Compound & Space group & Functional & Remark & Calculated band gap [eV] & experimental value \\
\hline
orthorhombic KGeON & No. 29 & hybrid DFT (HSE06) & - & 4.44 & - \\
cubic BaF2 & Fm-3m & hybrid DFT (HSE06) & - & 8.74 & band gap 10.6 eV (probably a direct gap, at 298 K, by two-photon absorption) \\
tetragonal Nd5NaSe8 & No. 82 & GW (G0W0 from r2SCAN) & 4f levels left out & 2.81 & - \\
rhombohedral Sc6TeO12 & No. 148 & hybrid DFT (HSE06) & - & 5.41 & - \\
half-Heusler yttrium platinum antimonide & - & hybrid DFT (HSE06) & - & 0.79 & band gap 0.16 eV (high-temperature resistivity) \\
orthorhombic VBiCa2O6 & No. 36 & hybrid DFT (HSE06) & - & 4.13 & - \\
cubic V2TiO4 & No. 227 & hybrid DFT (HSE06) & - & 2.18 & - \\
BaSn2P2 & P42mc & hybrid DFT (HSE06) & - & 1.43 & - \\
SrNdAlO4 & I4mm & hybrid DFT (HSE06) & 4f levels left out & 4.81 & - \\
monoclinic TiAs2O7 (titanium pyroarsenate) & No. 15 & r2SCAN+rVV10 & - & 3.31 & - \\
ZnMn2O4 & I41/amd & hybrid DFT (HSE06) & - & 3.09 & band gap 1.7 eV (spinel, p-type) \\
RhSn7W8O32 & C2 & DFT (r2SCAN) & - & 0.56 & - \\
Ti5As3 & Pnma & DFT (r2SCAN) & - & 0.00 & - \\
rhombohedral Sb4Te3 & No. 166 & r2SCAN+D4 & without spin-orbit coupling & 0.00 & - \\
triclinic Te2O3F2 & No. 2 & hybrid DFT (HSE06) & - & 4.69 & - \\
hexagonal NiPr2Ge3 & No. 191 & DFT (r2SCAN) & 4f levels left out & 0.00 & - \\
tetragonal Zr7HfRa8O24 & No. 139 & hybrid DFT (HSE06) & - & 4.73 & - \\
tetragonal W2Sr3N6 & No. 139 & hybrid DFT (HSE06) & - & 0.00 & - \\
orthorhombic AlFeLi2O4 & No. 20 & r2SCAN+U & - & 3.56 & - \\
monoclinic Nb36MgSr5O96 & No. 5 & hybrid DFT (HSE06) & - & 3.40 & - \\
orthorhombic Hf2Sb3Te & No. 58 & r2SCAN+rVV10 & - & 0.00 & - \\
rhombohedral TbKS2 & No. 166 & hybrid DFT (HSE06) & 4f levels left out & 3.19 & - \\
ZnV2O6 & P-1 & r2SCAN+U & - & 2.51 & ZnV2O6 (C2/m): band gap 2.09 eV (powder, diffuse reflectance) \\
trigonal Zn2SrAs2 & No. 164 & hybrid DFT (HSE06) & - & 1.15 & - \\